Cu3Ga (Pm-3m) by DFT-HSE06 → volume per atom 12.6 Å3/atom
Ba3MnO6Sb2 (P-3m1), under 3 GPa by DFT-r2SCAN → a 5.796 angstrom, unit-cell edge length c 6.924 angstrom, volumetric mass density 6.647 g/cm^3, mean NN distance 2.223 angstrom, smallest first-neighbour distance of oxygen 2.026 angstrom, longest O bond length in the first coordination shell 2.130 angstrom
C18H15BrF3NO (P1) by rVV10 (remark: doubtful: the cell isn't fully relaxed) → ΔEf -0.32 eV/atom
AgC2GeMo4 (P-6m2) by MS-B86bl → ΔEf 0.05 eV/atom
Mg2Pb5S5Se2 (Cm) by DFT-HSE06 → theoretical lowest direct band-gap energy E_dir 1.327 eV
CoHf6Ir (I4/mmm) by DFT-r2SCAN → mean density of states in a window of roughly ±0.2 eV centred on EF 1.048 states/eV per atom, max. atomic spin moment ms 0.001 μ_B
AgCu (R-3m), under uniaxial strain of +0.75% in the [0001] direction by DFT-r2SCAN → average transverse strain -0.207 %
Sr4Zn (I4/mmm) by DFT-PBEsol → theoretical Eg 0.00 eV
AuCoRh6 (P4/mmm) by DFT-r2SCAN (remark: not the ground state) → volume per atom 13.9 Å3/atom
Ni2O3Sr (Cmmm) by PET-OMat-S (machine-learned potential) → volume per atom 13.4 Å3/atom
Au4PdY (R3m) by HISS → theoretical Eg 0.00 eV
EuFe5 (P6/mmm) by v2-sregTM → mean density of states in a window of roughly ±0.2 eV centred on EF 2.202 states/eV per atom, spin polarisation in the vicinity of the Fermi level 53.50 %, max. atomic spin moment ms 6.143 μ_B
K2BaMnV2O8 (P-3m1), -2% biaxial strain in the (11-20) plane by DFT-r2SCAN → εzz (z normal to the (11-20) plane) 1.442 %
FeNi3 (P63/mmc) by DFT-PBEsol → net magnetization 1.15 μ_B/atom [expt.: FeNi3 (Cu3Au type, Pm-3m): saturation moment per atom 1.2 μB (ordered, approximate)]
Ni4Ti3 (I4/mmm) by GAM → mean density of states in a window of roughly ±0.2 eV centred on EF 1.176 states/eV per atom
CoPd7 (Fm-3m) by SevenNet-0 (machine-learned potential) → ΔEf 0.02 eV/atom
monoclinic barium bismuthate (C2/m) by DFT-PBEsol → volume per atom 16.4 Å3/atom [expt.: volume 16.35 Å³/atom (diffraction)]
BrCl3Fr3Rb (Amm2) by DFT-HSE06 → theoretical Eg 5.28 eV
ordered Ta0.5Nb0.5Mo (Pmmm), (010) biaxial strain, ε = -2% by DFT-r2SCAN → a 3.152 angstrom, cell length b 4.567 angstrom, unit-cell edge length c 4.546 angstrom, volumetric mass density 11.82 g/cm^3, mean NN distance 2.766 angstrom, smallest first-neighbour distance of niobium 2.766 angstrom
Al2CrFe2Ir2Ti (P-4m2) by WC (remark: not the ground state) → theoretical Eg 0.00 eV
InMn2PbPd4 (R-3m) by DFT-r2SCAN → ΔEf -0.45 eV/atom
AgAuCuIn (Pmm2) by DFT-r2SCAN (remark: doubtful: it includes the strain energy of another functional's geometry) → ΔEf -0.04 eV/atom
NiRh3 (R-3m) by DFT-r2SCAN → net magnetization 0.28 μ_B/atom
cubic CaSiO3 perovskite (Pm-3m) by DFT (LDA) → volume per atom 8.8 Å3/atom [expt.: CaSiO3 (P-1): volume 13.26 Å³/atom (diffraction)]
Au3Zr5 (P4/mmm) by MACE-MPA-0 (machine-learned potential) → lowest Γ-point phonon frequency excluding acoustic modes (imaginary reported as negative) 47.14 cm^-1
CaNiSi2 (P63/mmc), under uniaxial strain of +2% in the [0001] direction, other dimensions fixed by r2SCAN+rVV10 → mean density of states in a window of roughly ±0.2 eV centred on EF 0.294 states/eV per atom, strain-induced change in total energy 2.396 meV/atom, applied uniaxial stress (σ > 0 for tension) 2.201 GPa
Nb3Co3Cu4 (P3m1) by DFT-r2SCAN → mean density of states in a window of roughly ±0.2 eV centred on EF 0.673 states/eV per atom, spin polarisation in the vicinity of the Fermi level -30.51 %, max. atomic spin moment ms 1.933 μ_B
CdInLiSeTe2 (P1), ordered, space group P1, 50% unlike pairs by DFT-r2SCAN → total-energy difference E − E(ordered Cm) 25.69 meV/atom
Ga2GeS5 (Cmcm) by DFT-HSE06 → theoretical Eg 1.88 eV
RhTa5 (Cmmm), under uniaxial strain of +2% in the [100] direction by DFT-r2SCAN → longest Ta bond length in the first coordination shell 3.342 angstrom, average transverse strain -0.751 %
FeIrSi2Y (I-4m2) by DFT-r2SCAN → theoretical Eg 0.00 eV
As2HfMn2 (I4/mmm), (110) biaxial strain, ε = -1% by DFT-HSE06 → volume per atom 14.4 Å3/atom